cobalt (Co) (Fm3̄m) / r²SCAN / elastic stiffness c12 175.3 GPa / elastic stiffness c44 169.3 GPa / maximum site-projected spin moment 1.962 Bohr magnetons / isotropic Poisson ratio (VRH) 0.281 / polycrystalline longitudinal sound velocity 6.309 km s⁻¹ / S-wave velocity of the polycrystalline material 3.482 km s⁻¹; vs observed: C12 = 160 GPa (298 K), C44 = 92 GPa (298 K), Poisson's ratio = 0.337 (β (fcc), 298 K); Co (cubic close-packed (fcc), nanocrystalline, Fm-3m): ordered moment = 1.8 μB (film, 21.6 nm, for Co, 300 K, SQUID magnetometry); Co (fcc + hcp): transverse speed of sound = 2.98 km/s (polycrystal, cast, mixed 33% fcc and 67% hcp); Co (hcp, P63/mmc): longitudinal speed of sound = 5730 m/s (293 K)
bcc iron / PBEsol / elastic stiffness c12 183.3 GPa / elastic stiffness c44 126.0 GPa / maximum site-projected spin moment 2.130 Bohr magnetons / isotropic Poisson ratio (VRH) 0.310 / polycrystalline longitudinal sound velocity 6.543 km s⁻¹ / S-wave velocity of the polycrystalline material 3.435 km s⁻¹; vs observed: C12 = 136 GPa (single crystal, 300 K), C44 = 117 GPa (single crystal, 298 K), ordered moment = 2.2 μB (for Fe, neutron scattering), Poisson's ratio = 0.293 (bcc), longitudinal speed of sound = 5.95 km/s (polycrystal, 295 K), transverse speed of sound = 3.25 km/s (298 K, isotropic average from elastic moduli)
InCo (Pm3̄m) / PBEsol / elastic stiffness c12 133.0 GPa / elastic stiffness c44 91.85 GPa / maximum site-projected spin moment 0.385 Bohr magnetons / isotropic Poisson ratio (VRH) 0.336 / polycrystalline longitudinal sound velocity 4.747 km s⁻¹ / S-wave velocity of the polycrystalline material 2.358 km s⁻¹
rock salt chromium nitride (Fm3̄m) / PBEsol (remark: not the ground state) / elastic stiffness c12 102.1 GPa / elastic stiffness c44 66.85 GPa / maximum site-projected spin moment 1.748 Bohr magnetons / isotropic Poisson ratio (VRH) 0.303 / polycrystalline longitudinal sound velocity 7.329 km s⁻¹ / S-wave velocity of the polycrystalline material 3.898 km s⁻¹; vs observed: ordered moment = 2.4 μB (for Cr, in the orthorhombic phase below the Néel point, by neutron diffraction); CrN (Fm-3m): Poisson's ratio = 0.22 (film)
ZrRuN₂ (P4/mmm), constrained to the ZrCrN₂ lattice / PBEsol / elastic stiffness c12 341.8 GPa / elastic stiffness c13 150.5 GPa / elastic stiffness c33 685.4 GPa / elastic stiffness c44 35.70 GPa / maximum site-projected spin moment 0.311 Bohr magnetons / isotropic Poisson ratio (VRH) 0.372
fcc nickel / PBE / elastic stiffness c12 158.1 GPa / elastic stiffness c44 129.5 GPa / maximum site-projected spin moment 0.628 Bohr magnetons; vs observed: C12 = 150 GPa (fcc, single crystal, 300 K), C44 = 131.7 GPa (0 K), ordered moment = 0.62 μB (for Ni, neutron scattering)
L12 Pd₃Fe (Pm3̄m) / PBEsol / elastic stiffness c12 167.3 GPa / elastic stiffness c44 109.2 GPa / maximum site-projected spin moment 3.298 Bohr magnetons / isotropic Poisson ratio (VRH) 0.325 / polycrystalline longitudinal sound velocity 5.242 km s⁻¹ / S-wave velocity of the polycrystalline material 2.668 km s⁻¹; vs observed: C44 = 90 GPa (L12 ordered (Cu3Au type), 80 K), ordered moment = 2.73 μB (AuCu3 type, for Fe, literature value, atomic order possibly incomplete)
Pt₃Fe (Pm3̄m), constrained to the Ni₃Fe lattice / PBE / elastic stiffness c12 695.8 GPa / elastic stiffness c44 378.0 GPa / maximum site-projected spin moment 2.440 Bohr magnetons / isotropic Poisson ratio (VRH) 0.348 / polycrystalline longitudinal sound velocity 6.990 km s⁻¹ / S-wave velocity of the polycrystalline material 3.374 km s⁻¹; vs observed: unstrained Pt3Fe (Cu3Au type, Pm-3m): ordered moment = 3.3 μB (for Fe, atomically ordered, neutron diffraction)
manganese (Mn) (Im3̄m) / PBEsol (remark: not the ground state) / elastic stiffness c12 257.0 GPa / elastic stiffness c44 144.2 GPa / maximum site-projected spin moment 0.687 Bohr magnetons / isotropic Poisson ratio (VRH) 0.399; vs observed: Mn (α, I-43m): ordered moment = 0.48 μB (for Mn, site III2, noncollinear antiferromagnetic state, Freeman-Watson form factor, neutron diffraction); Mn (α, complex cubic, I-43m): Poisson's ratio = 0.24
LiCNi₃ (Pm3̄m) / PBE / elastic stiffness c12 88.65 GPa / elastic stiffness c44 29.54 GPa / isotropic Poisson ratio (VRH) 0.356 / polycrystalline longitudinal sound velocity 6.183 km s⁻¹ / S-wave velocity of the polycrystalline material 2.927 km s⁻¹ / Debye temperature from elastic constants 446.6 K
Fe₃N₄ (Fd3̄m) / PBEsol / elastic stiffness c12 227.4 GPa / elastic stiffness c44 102.0 GPa / isotropic Poisson ratio (VRH) 0.344 / polycrystalline longitudinal sound velocity 8.451 km s⁻¹ / S-wave velocity of the polycrystalline material 4.120 km s⁻¹ / Debye temperature from elastic constants 671.0 K
Heusler MnNi2Sb (Fm-3m) / r²SCAN / elastic stiffness c12 147.5 GPa / elastic stiffness c44 77.54 GPa / maximum site-projected spin moment 3.789 Bohr magnetons / isotropic Poisson ratio (VRH) 0.412
VMn₂Sn (Fm3̄m) / PBEsol (remark: doubtful) / elastic stiffness c12 162.1 GPa / elastic stiffness c44 107.9 GPa / maximum site-projected spin moment 0.751 Bohr magnetons / isotropic Poisson ratio (VRH) 0.308 / polycrystalline longitudinal sound velocity 6.179 km s⁻¹ / S-wave velocity of the polycrystalline material 3.256 km s⁻¹
MnIrAl₂ (P4/mmm) / PBEsol / elastic stiffness c12 82.92 GPa / elastic stiffness c13 150.9 GPa / elastic stiffness c33 312.1 GPa / elastic stiffness c44 138.5 GPa / maximum site-projected spin moment 1.619 Bohr magnetons / isotropic Poisson ratio (VRH) 0.269
IrCo₂Al (P4/mmm) / PBEsol / elastic stiffness c12 85.73 GPa / elastic stiffness c13 207.8 GPa / elastic stiffness c33 269.3 GPa / elastic stiffness c44 174.1 GPa / free-carrier plasma energy averaged over all directions 5.220 eV / free-carrier plasma energy in the ab plane 5.738 eV
TiCo₂Al (P4/mmm) / PBE / elastic stiffness c12 87.55 GPa / elastic stiffness c13 131.1 GPa / elastic stiffness c33 252.1 GPa / elastic stiffness c44 105.7 GPa / maximum site-projected spin moment 0.525 Bohr magnetons / isotropic Poisson ratio (VRH) 0.277; vs observed: TiCo2Al (Fm-3m): ordered moment = 0.35 μB (for Co)
CuCo₃ (P4/mmm) / PBEsol / elastic stiffness c12 104.9 GPa / elastic stiffness c13 183.5 GPa / elastic stiffness c33 274.9 GPa / elastic stiffness c44 143.2 GPa / maximum site-projected spin moment 1.577 Bohr magnetons / free-carrier plasma energy averaged over all directions 6.233 eV
FePt₂Au (P4/mmm) / PBEsol (remark: not the ground state) / elastic stiffness c12 191.9 GPa / elastic stiffness c13 196.7 GPa / elastic stiffness c33 304.8 GPa / elastic stiffness c44 101.4 GPa / maximum site-projected spin moment 3.201 Bohr magnetons / isotropic Poisson ratio (VRH) 0.348
WCo3 (Pm-3m) / r²SCAN+rVV10 / elastic stiffness c12 228.0 GPa / elastic stiffness c44 218.3 GPa / maximum site-projected spin moment 0.475 Bohr magnetons / isotropic Poisson ratio (VRH) 0.267 / polycrystalline longitudinal sound velocity 6.280 km s⁻¹ / S-wave velocity of the polycrystalline material 3.541 km s⁻¹
Heusler MnCo2Si (Fm-3m) / r²SCAN / elastic stiffness c12 181.4 GPa / elastic stiffness c44 167.6 GPa / maximum site-projected spin moment 3.075 Bohr magnetons / isotropic Poisson ratio (VRH) 0.272 / polycrystalline longitudinal sound velocity 7.339 km s⁻¹ / S-wave velocity of the polycrystalline material 4.105 km s⁻¹; vs observed: ordered moment = 3.6 μB (L21, for Mn)
ZrVN2 (P4/mmm) / PBEsol / elastic stiffness c12 224.1 GPa / elastic stiffness c13 88.51 GPa / elastic stiffness c33 551.5 GPa / elastic stiffness c44 120.5 GPa / maximum site-projected spin moment 0.646 Bohr magnetons / isotropic Poisson ratio (VRH) 0.246
MnCo (Pm-3m) / PBEsol / elastic stiffness c12 172.9 GPa / elastic stiffness c44 148.0 GPa / maximum site-projected spin moment 2.644 Bohr magnetons / isotropic Poisson ratio (VRH) 0.282 / polycrystalline longitudinal sound velocity 6.699 km s⁻¹ / S-wave velocity of the polycrystalline material 3.692 km s⁻¹